Calculated properties

When the (103) AsGaGe<sub>2</sub>Ni<sub>4</sub>Zr<sub>4</sub> surface [I-42m] (NSP calculation) is calculated with r²SCAN, the surface energy γ is 2.2 J/m². When anti-ThCr2Si2-type BiGd<sub>2</sub>O<sub>2</sub> is calculated with r²SCAN, the largest atomic magnetic moment is 6.85 Bohr magnetons, the μ<sub>0M</sub> is 0.00 T, the magnitude of the spin polarisation of the Fermi-level density of states is 0.00 % and the energy of the lowest non-ferromagnetic order relative to the ferromagnetic state is -8 meV per magnetic atom. We ran r²SCAN on Ag<sub>7</sub>Mn [Fm-3m] and found that its mean atomic volume is 17 Å³/atom. When B<sub>2</sub>Hf<sub>2</sub>Re [P4/mbm] is calculated with PBEsol, the ρ is 14.72 g/cm3, the energy above the convex hull of competing phases is -20 meV per atom and the density of states at the Fermi level is 0.22 per eV per atom. We ran r²SCAN on Mg3Al3B10O [R3m] and found that its ρ is 3.07 g/cm3, its energy above the convex hull of competing phases is 31 meV per atom, its cohesive energy of the solid is 5.21 eV per atom and its density of states at the Fermi level is 0.06 per eV per atom. When Sc3B4O [P-6m2] is calculated with r²SCAN, the ΔH<sub>f</sub> is -1.5 eV per atom. When CuHgInTe<sub>4</sub>Zn [I-4] is calculated with r²SCAN, the ΔH<sub>f</sub> is -0.4 eV per atom. We ran Boltzmann equation in PET-OMat, on a structure that the potential relaxed and DFT didn't on Ba2MnO3 [C2/c] (temperature: 300) and found that its average κ<sub>L</sub> at 300 K (MLIP, BTE) is 1.26 W/(m·K), its lattice thermal conductivity along the most conductive direction at 300 K from the Boltzmann transport equation with a machine-learned potential is 1.44 W/(m·K), its smallest eigenvalue of κ<sub>lat</sub> (ML potential, phonon BTE, T = 300 K) is 1.13 W/(m·K), its κ<sub>L</sub>,max/κ<sub>L</sub>,min at 300 K (MLIP, BTE) is 1.27, its κ<sub>L</sub>,avg (300 K, isotopically pure, BTE, MLIP) is 1.26 W/(m·K) and its average phonon linewidth-to-frequency ratio at 300 K from the Boltzmann transport equation with a machine-learned interatomic potential is 6.10 %. When MgNaSb [P4/nmm] (temperature: 900, bands: hse06, doping: 19) is calculated with r2SCAN's bands fitted to HSE06's (with spin-orbit coupling), the bandgap of the input band structure (HSE06 with spin-orbit coupling, negative if the bands overlap) is 1.37 eV. When the (116) Ga<sub>2</sub>MoSnTa<sub>8</sub> surface [P4<sub>2</sub>/mmc] is calculated with r²SCAN, the surface energy γ is 2.2 J/m². When Ga<sub>2</sub>GeN<sub>4</sub>Zn [Pmn2<sub>1</sub>] (temperature: 300, grain: 1000) is calculated with HSE06, the lattice thermal cond. κ<sub>latt</sub> ∥ c (T = 300 K, HSE06, Boltzmann eq.) is 95.20 W/(m·K). We ran r²SCAN on GeN<sub>2</sub>Zn [P-4m2] and found that its ρ is 6.11 g/cm3, its energy above the convex hull of competing phases is 50 meV per atom and its cohesive energy of the solid is 4.02 eV per atom. When orthorhombic InS [Pnnm] is calculated with HSE06, the calculated E<sub>gap</sub> is 1.8 eV. Experimentally, InS (Pnnm) has a band gap of 1.9 eV (single crystal, 300 K, optical measurements). We ran r²SCAN on Y4Ir7Ge6 [Im-3m] and found that its K<sub>0</sub> is 171 GPa. When thiospinel MgS<sub>4</sub>Zr<sub>2</sub> is calculated with r²SCAN, the polarization contrast in reflectance at 633 nm is 0 points, the mean imaginary relative permittivity ε″ due to interband transitions in the 800–2500 nm range is 6.1, the mean absorption cross section per unit volume of a small sphere in water at wavelengths from 700 to 1350 nm is 28.2 μm² per μm³ and the mean absorption cross section per unit volume of a small sphere in water at wavelengths from 400 to 700 nm is 3.3 μm² per μm³. We ran r2SCANh on Ba<sub>4</sub>CF<sub>22</sub>N<sub>2</sub>Ti<sub>4</sub> [P-1] and found that its calculated E<sub>gap</sub> is 3.6 eV.